| Formula | Space group | System | Method | Remark | Result | experiment |
|---|---|---|---|---|---|---|
| Ba3Lu4O9 | R32 | (0001) biaxial strain, ε = +2% | SevenNet-0 (machine-learned potential) | - | volume 16.9 Å³/atom | unstrained Ba3Lu4O9 (R3): volume 16.24 Å³/atom (diffraction) |
| NaAg3TiSe4 | P-43m | - | GW (G₀W₀@HSE06) | - | calculated band gap 2.46 eV | - |
| LaTiPt2Al | I-4m2 | - | HSE06 | doubtful: it includes the strain energy of another functional's geometry | formation energy -1.12 eV/atom | - |
| Cd4Zn2SeS3Te2 | C2 | under biaxial strain of -4.5% in the (001) plane, other dimensions fixed | MACE-MPA-0 (machine-learned potential) | without LO-TO splitting | highest zone-center phonon frequency 305 cm-1 | - |